First-principles data

At the GGA-PBE level, CoLiCsF4 (space group P4/mmm) (pressure: 1.5 GPa) shows a total magnetic moment per atom of 0.00 μB per atom.
According to PBE+D3(BJ), MnC2O6 (space group P2_1/c) ((001) in-plane biaxial strain of -1.2%) has a total magnetic moment per atom of 0.33 μB per atom.
According to DFT-LDA, Sn2Co2CuAg3 (space group Amm2) has a total magnetic moment per atom of 0.24 μB per atom.
According to RPBE+U, VMn3Na2O8 (space group R-3m) has a total magnetic moment per atom of 0.86 μB per atom.
According to GGA-PBE, NiCr2Se4 (space group Fd-3m) (+1.5% uniaxial strain along [001]) (remark: doubtful) has a total magnetic moment per atom of 0.63 μB per atom.
According to GGA-PBE, PtMnTe2 (space group Pmma) (ε_[100] = +2%, uniaxial) has a total magnetic moment per atom of 0.81 μB per atom.
According to GGA-PBEsol, ZnPdNi3Co3 (space group P4mm) has a total magnetic moment per atom of 0.88 μB per atom.
At the PBE+U level, rhombohedral BiFeO3 (space group R3c) shows a total magnetic moment per atom of 0.00 μB per atom. Experimentally, BiFeO3 (perovskite) has a saturation moment per atom of 0.01 μB (in a saturating field, 5 K, weak ferromagnetism of canted antiferromagnet, epitaxial film, SQUID magnetometry).
According to SCAN, MnFeAs (space group P-62m) has a total magnetic moment per atom of 1.57 μB per atom.
According to GGA-PBEsol, PdCo (space group R-3m) has a total magnetic moment per atom of 1.07 μB per atom. Experimentally, PdCo (alloy, Fm-3m) has a saturation moment per atom of 1.165 μB (magnetic induction).
At the TPSS level, FePt3 (space group Cmmm) shows a total magnetic moment per atom of 1.02 μB per atom. Measurements on Fe0.25Pt0.75 (alloy, Fm-3m) find a saturation moment per atom of 0.94 μB (4.2 K, magnetization).
At the GGA-PBEsol level, FeMnB2 (space group P2_1/m) ((001) in-plane biaxial strain of +1%) shows a total magnetic moment per atom of 0.76 μB per atom. Experimentally, unstrained FeMnB2 (alloy, Pnma) has a saturation moment per atom of 0.6816 μB (magnetometry).
At the PBE+D3(BJ) level, VInAs2I2 (space group Cm) shows a total magnetic moment per atom of 0.15 μB per atom.
At the PBE+U level, Mn2SeSO8 (space group Amm2) (+2% biaxial strain in the (001) plane) shows a total magnetic moment per atom of 0.83 μB per atom.
According to r²SCAN, CaCo2B2O7 (space group R3c) has a total magnetic moment per atom of 0.06 μB per atom.
At the GGA-PBEsol level, TiV2NbO8 (space group Cmmm) shows a total magnetic moment per atom of 0.25 μB per atom.
According to DFT-LDA, ZnNi3 (space group Pm-3m) has a total magnetic moment per atom of 0.31 μB per atom.
According to MS2, Fe2LuB2C (space group I4/mmm) has a total magnetic moment per atom of 0.52 μB per atom.
At the PW91 level, iron (space group Fm-3m) (remark: doubtful) shows a total magnetic moment per atom of 0.52 μB per atom. As measured, Fe (bcc, Im-3m) has a saturation moment per atom of 2.2 μB.
At the PBE+U level, Mn3LiO4 (space group C2/m) shows a total magnetic moment per atom of 0.62 μB per atom.
At the GGA-PBE level, FeRu2Zr3As3 (space group Ima2) shows a total magnetic moment per atom of 0.23 μB per atom.
At the GGA-PBEsol level, chromium antimonide (space group F-43m) (pressure: 10 GPa) shows a total magnetic moment per atom of 1.50 μB per atom.
At the r²SCAN level, AlNiAg2F7 weberite shows a total magnetic moment per atom of 0.00 μB per atom. In experiments on AlNiAg2F7 (Imma), the saturation moment per atom is 0.00755 μB (spontaneous moment, extrapolated to 0 K, magnetisation).
According to SCAN, PdNiSi (space group F-43m) (in the PtPdSi lattice) has a total magnetic moment per atom of 0.09 μB per atom.
According to HSE03, VSnN2F2 (space group Pm) has a total magnetic moment per atom of 0.17 μB per atom.
At the optB88-vdW+U level, tetragonal rutile vanadium dioxide shows a total magnetic moment per atom of 0.33 μB per atom.
At the PBE+U level, Fe2CaSrO4 (space group I4/mmm) shows a total magnetic moment per atom of 1.00 μB per atom.
At the r²SCAN level, HfVN2 (space group P4/mmm) (spins ferromagnetic) shows a total magnetic moment per atom of 0.53 μB per atom.
According to RPBE, Ni3Co4Fe7 (space group P4/mmm) has a total magnetic moment per atom of 2.00 μB per atom.
According to PBE+U, Zn10Rh2Eu (space group Cmcm) has a total magnetic moment per atom of 0.56 μB per atom.
According to DFT-LDA, MnFeGe2 (space group P6/mmm) has a total magnetic moment per atom of 0.65 μB per atom.
According to r²SCAN, RbMnTa2O7 (space group Pmc21) has a total magnetic moment per atom of 0.36 μB per atom.